Calculations on Li$_6$Au (1 1 1) [Cmcm] with PBEsol yield a γ$_{surf}$ of 0.57 J m-2. With r²SCAN+rVV10, we obtain for KMnCl$_3$ [Pnma] a net spin moment of 0.00 μB/atom. Calculations on Y$_2$AlGe$_2$Si [Pnma] with r²SCAN yield a ρ$_{calc}$ of 5.02 g/cc, a signed distance to the hull of all other phases (positive above) of 41 meV atom⁻¹, a cohesion energy of 4.71 eV per atom and a DOS(E$_F$) of 0.37 per eV per atom. With r²SCAN+rVV10, we obtain for Mg3TeSe2 [Cmc21] (temperature: 300) a lattice thermal conductivity along the most conductive direction at 300 K (BTE, r2SCAN) of 10.34 W/(m·K), a mean κ$_{lat}$ at 300 K with no phonon–isotope scattering (r2SCAN phonon BTE) of 9.33 W/(m·K), a four-phonon (4ph) share of scattering among the phonons responsible for heat transport at 300 K from the Peierls–Boltzmann equation in r2SCAN of 14.7 %, a mean free path above which phonons carry half of the heat at 300 K (Boltzmann transport, r²SCAN) of 82.5 nm, a BTE-calculated LTC along the a axis at 300 K using r2SCAN of 7.88 W/(m·K) and a lattice contribution to the thermal conductivity along b at 300 K (Boltzmann transport, r2SCAN meta-GGA) of 8.46 W/(m·K). With r²SCAN+rVV10, we obtain for MnTi2S6 [C2/m] a bulk modulus B$_0$ of 38 GPa. Calculations on AlB2-type VB$_2$ [P6/mmm] with r²SCAN, for the best-conducting or the mean polarisation (remark: above a zero of ε1 at 0.78 eV that is too damped to count) yield a lowest plasmon energy (best-conducting or mean polarization) of 11.70 eV. Calculations on NiSnF$_6$ [R-3] with r²SCAN+U yield a mean atomic volume of 12.9 A^3/atom. In the lab, it shows a volume of 13.18 Å³/atom (diffraction). Calculations on CdSn$_3$Nb$_2$O$_9$ [Cm] with r²SCAN yield a mean atomic volume of 15.5 A^3/atom.